Calculated properties

Compound  Symmetry  System  Theory  Remark  Result  experiment
Ti3Al2  R-3m  Ta_{Ti} defect (next to 6 Al and 8 Ti), on 1 of 21 sublattice sites  PBEsol+DMFT  -  largest persistent d-electron local moment in the paramagnet 0.321 μB; maximum instantaneous local moment of a d shell 1.680 μB  -
InSn2Te4  I-42d  (1 1 0) slab, film thickness 11.1 Å  DFT-PBEsol  -  mean nearest-neighbour distance 2.854 Å; slab thickness between the outermost nuclei 10.30 Å; shortest interatomic distance d_min 2.801 Å  -
Cs3IrF6  C2/m  (0 1 0) slab, film thickness 6.4 Å  hybrid DFT (HSE06)  -  surface energy 0.2 J/m^2  -
Ga4Al2P3Sb3  P3m1  Ge substituting for Ga (site 2 of 4), 1 in 12  DFT-PBEsol  doubtful  energy of substitution 0.9 eV  -
Y3Sc2InN6  P-3m1  V_{N} (q = 0) defect (next to 3 Sc and 3 Y), 48-site supercell  DFT (r2SCAN)  -  average outward relaxation of the first-neighbor shell around the defect 0.081 Å; maximum change in position of a host atom 0.100 Å  -
Ti2TaNbAl10Hg2  P4mm  middle pair  hybrid DFT (HSE06)  doubtful: it includes the strain energy of another functional's geometry  defect–defect interaction energy (negative if attractive) -0.575 eV  -
MgSc2Ir  Fm-3m  Hf_{Sc} defect, on 1 of 16 sublattice sites  DFT (r2SCAN)  -  energy of substitution 0.2 eV  -
MgO2  Pa-3  Ir_{Mg} defect, on 1 of 8 sublattice sites  hybrid DFT (HSE06)  -  calculated max. energy gap near E_F 2.744 eV; calculated HOMO-LUMO gap 0.000 eV; net μ_spin per cell 1 μB; highest spin moment of any atom 0.082 μB  MgO2 (Pa-3): optical gap 4.41 eV (nanostructure, UV-Vis absorption)